| crystal | symmetry | system | functional | remark | result | expt. |
|---|---|---|---|---|---|---|
| Be₆GeO₈ | P4̄2m, No. 111 | temperature: 300 | Boltzmann equation in PET-MAD, on a structure that the potential relaxed and DFT didn't | - | coherence (tunnelling) conductivity normalised to total κL at 300 K (BTE, MLIP force constants) 0.81 %; 4ph share of the total scattering rate of heat-carrying phonons at 300 K (phonon BTE with an ML potential) 1.9 %; cutoff MFP giving half of the total lattice thermal conductivity at 300 K by the BTE with a machine-learned force field 107.2 nm; lattice contribution to the a-axis thermal conductivity at 300 K (MLFF + BTE) 70.80 W m⁻¹ K⁻¹; κph,b (300 K, MLIP + BTE) 70.80 W m⁻¹ K⁻¹; lattice thermal conductivity along [001] at 300 K obtained by solving the BTE with MLIP force constants 51.71 W m⁻¹ K⁻¹ | - |
| HfTaCN | P3̄m1, No. 164 | - | DFT-r2SCAN | - | net magnetization 0.0 Bohr magnetons per atom | - |
| Cu₃Sn | P6₃/mmc, No. 194 | - | r2SCAN, quasi-harmonic to first order | - | average Grüneisen parameter at 300 K (r2SCAN) 2.40; αV BT (300 K, r²SCAN) 6.83 MPa/K; linear thermal expansion coefficient along the a axis at 300 K (r2SCAN) 21.0 ppm/K; coefficient of thermal expansion αb in the b direction at 300 K calculated with r2SCAN 21.0 ppm/K; αc (300 K, r²SCAN) 15.4 ppm/K | Cu3Sn (orthorhombic, Cmcm): linear thermal expansion coefficient = 19 10⁻⁶/K (298 to 333 K), linear thermal expansion coefficient = 18.2 10⁻⁶/K (298 to 333 K) |
| Ge₂SeCl₂ | R3m, No. 160 | - | DFT-HSE06 | - | smallest HSE06 direct gap between the first and second conduction bands near the band edge (up to 5 eV) 0.73 eV; limited electron density-of-states effective mass (HSE06) 0.44 mₑ | - |
| Pb₂S₅ | C2, No. 5 | - | optB86b-vdW | - | atomic volume 25 Å3/atom | - |
| Y₁₀AuP₅S₄ | P4/mmm, No. 123 | - | DFT-r2SCAN | - | E_form -2.0 eV/atom | - |
| Ta3V2Ir5Ge5 | I-4m2 | - | DFT-r2SCAN | - | modulus of rigidity (G) 80 GPa; Young modulus 214 GPa | - |
| ThRuP8 | P-31c | La on Th's site | a hydrogen-like model (on r2SCAN's band mass) | a hydrogen-like estimate | acceptor transition level relative to the valence band maximum 0.02 eV; deepest defect level measured from the nearest band edge 0.02 eV | - |
| La2O2(CO3) | Cmcm | - | DFT-r2SCAN | - | bulk modulus K 115 GPa | - |
| Hf₅Al₆C₉ | R3̄m, No. 166 | - | DFT-r2SCAN | - | modulus of rigidity (G) 172 GPa; Young modulus 405 GPa | - |
| Si₁₄CP₁₂H₄ | Cm, No. 8 | - | DFT-r2SCAN | - | atomic volume 22 Å3/atom | - |
| LaIr3B2 | P6/mmm | - | DFT-r2SCAN | - | average interband ε2 from 800 to 2500 nm 24.0; mean absorption cross section per unit volume of a small sphere in water at wavelengths from 700 to 1350 nm 4.6 μm² per μm³; mean absorption cross section per unit volume of a small sphere in water at wavelengths from 400 to 700 nm 12.7 μm² per μm³ | - |
| wurtzite ZnO | P63mc | temperature: 300 | DFT-r2SCAN | - | LTC in the direction of easiest heat flow at 300 K from the phonon Boltzmann equation at the r2SCAN level 53.00 W m⁻¹ K⁻¹; average lattice thermal conductivity κL at 300 K without isotope scattering (Boltzmann transport equation, r2SCAN) 53.01 W m⁻¹ K⁻¹; fractional four-phonon contribution to the inverse lifetime of heat-carrying phonons at 300 K from Boltzmann transport theory at the r2SCAN level 14.7 %; r2SCAN BTE mean free path Λ50 at 50% thermal conductivity accumulation at 300 K 118.1 nm; κph,a (300 K, r2SCAN BTE) 45.32 W m⁻¹ K⁻¹; b-axis lattice thermal conductivity at 300 K from the Boltzmann transport equation with r2SCAN 45.32 W m⁻¹ K⁻¹ | thermal conductivity = 60 W/(m K) (wurtzite, in the basal plane) |
| Si31C33 | P3m1 | - | DFT-r2SCAN | - | E_form -0.2 eV/atom | - |
| YTaB4 | Pbam | (010) surface | DFT-r2SCAN | - | workfunction 4.3 eV | - |
| MgZnSi2P4 | P21 | - | an optimally tuned hybrid (PBE-based, with a spin-orbit correction) | - | calculated energy difference ΔEg between the smallest direct and fundamental band gaps using the optimally tuned (OT) hybrid 0.00 eV | - |
| Na₂AlTaO₅ (101) | Cc, No. 9 | - | DFT-r2SCAN | - | surface energy per unit area 1.3 J/m² | - |
| Si₂C₅ | Pna2₁, No. 33 | - | r2SCAN, at 300 K with vibrations | - | equilibrium volume at 300 K (r2SCAN + phonons) 12.46 Å3/atom | - |
| Hf(TeO₃)₂ | P2₁/c, No. 14 | - | r2SCAN+rVV10 | - | E_form -2.0 eV/atom | - |
| ordered CaTa₀.₅Nb₀.₅O₂F | Ima2, No. 46 | - | DFT-HSE06 | - | calculated Eg^dir 2.59 eV | - |
| TiTaRe2 | Fm-3m | - | DFT-r2SCAN | - | average interband ε2 from 800 to 2500 nm 20.6; mean absorption cross section per unit volume of a small sphere in water at wavelengths from 700 to 1350 nm 5.9 μm² per μm³; mean absorption cross section per unit volume of a small sphere in water at wavelengths from 400 to 700 nm 10.4 μm² per μm³ | - |
| HfSiO4 | I41/amd | temperature: 300 | Boltzmann equation in PET-MAD, on a structure that the potential relaxed and DFT didn't | - | coherence (tunnelling) conductivity normalised to total κL at 300 K (BTE, MLIP force constants) 1.88 %; 4ph share of the total scattering rate of heat-carrying phonons at 300 K (phonon BTE with an ML potential) 3.6 %; cutoff MFP giving half of the total lattice thermal conductivity at 300 K by the BTE with a machine-learned force field 87.7 nm; lattice contribution to the a-axis thermal conductivity at 300 K (MLFF + BTE) 18.78 W m⁻¹ K⁻¹; κph,b (300 K, MLIP + BTE) 18.78 W m⁻¹ K⁻¹; lattice thermal conductivity along [001] at 300 K obtained by solving the BTE with MLIP force constants 26.69 W m⁻¹ K⁻¹ | thermal conductivity = 13.3 W/(m K) (polycrystal, 97.6% dense, 303 K, laser flash and hot disk) |
| Mg₄NiSb | Cmce, No. 64 | - | DFT-r2SCAN | - | E_form -0.2 eV/atom | - |
| Cd2PCl | I-42d | - | r2SCAN+rVV10 | - | E_form -0.6 eV/atom | - |
| SmVO₄ | P2₁/c, No. 14 | temperature: 600 | Boltzmann equation in r2SCAN+U | - | isotropically averaged lattice contribution to the thermal conductivity at 600 K (DFT+U, r2SCAN functional) 1.52 W m⁻¹ K⁻¹; smallest principal value of the lattice thermal conductivity tensor at 600 K from the Boltzmann transport equation with r²SCAN+U 1.43 W m⁻¹ K⁻¹; ratio of maximum to minimum directional lattice thermal conductivity at 600 K from the Boltzmann transport equation with r2SCAN+U 1.16; mean phonon Γ/ω at 600 K (r2SCAN+U BTE) 6.63 %; κC/(κP + κC) at T = 600 K (r2SCAN+U phonon BTE) 42.06 % | - |
| Mo₄Al₃Ge₅ | P1, No. 1 | - | revTPSS | - | E_form -0.3 eV/atom | - |
| SrMoO₃ | Pm3̄m, No. 221 | - | DFT (LDA) | - | density 6.40 g/cm³; energy above the lowest-energy combination of other phases -29 meV per atom; Fermi-level density of states 0.34 per eV per atom | density = 6.127 g/cm³ (cubic perovskite, theoretical density) |
| Ra₆IrAu | R3, No. 146 | - | DFT-r2SCAN | - | density 6.33 g/cm³; energy above the lowest-energy combination of other phases -11 meV per atom; atomisation energy per atom 2.71 eV/atom; Fermi-level density of states 0.35 per eV per atom | - |
| Pd₅SnSi | P4/mmm, No. 123 | - | DFT-r2SCAN | - | width of the photon-energy interval showing hyperbolic behaviour 0.00 eV; chroma in the L*a*b* color space 4; L* 82; a* (CIE 1976 L*a*b*) -1; CIE b* 4; minimum principal-axis plasma energy ħω_p,min 3.50 eV | - |
| ScPt2Zn | I4/mmm | spin-orbit: if heavy | the bands' velocities (r2SCAN, with PBEsol's spin-orbit correction) | - | r²SCAN intraband plasma frequency with spin-orbit coupling correction, if any 5.28 eV | - |
| MgZn₂N₂ | I4̄m2, No. 119 | - | DFT-HSE06 | - | calculated Eg^dir 2.56 eV; density 3.90 g/cm³; energy above the lowest-energy combination of other phases 19 meV per atom | - |
| ordered Mg₀.₈Hg₀.₂S | R3m, No. 160 | - | DFT-HSE06 | - | E_form -1.3 eV/atom | - |